La$_4$NiO$_8$ [#65]
functional: DD-r²SCANH
calculated smallest valence-to-conduction band gap at the same k-point: 2.669 eV

Ca$_2$MgRu$_2$ [#71]
functional: DFT-PBEsol
Debye temperature (elastic): 310.0 K

Ba$_2$SrSn$_2$O$_7$ [#139]
functional: rigid-ion Morse (force field)
Hill shear modulus: 59.05 GPa
Young's modulus (Voigt–Reuss–Hill average): 151.8 GPa
elastic tensor component C$_{11}$: 223.2 GPa
elastic tensor component C$_{12}$: 72.31 GPa
elastic tensor component C$_{13}$: 65.21 GPa
elastic tensor component C$_{33}$: 207.5 GPa

ferroelectric orthorhombic zirconium oxide
functional: SevenNet-0 (machine-learned potential)
V/N: 11.8 Å³ per atom
measured: volume 11.28 Å³/atom (diffraction)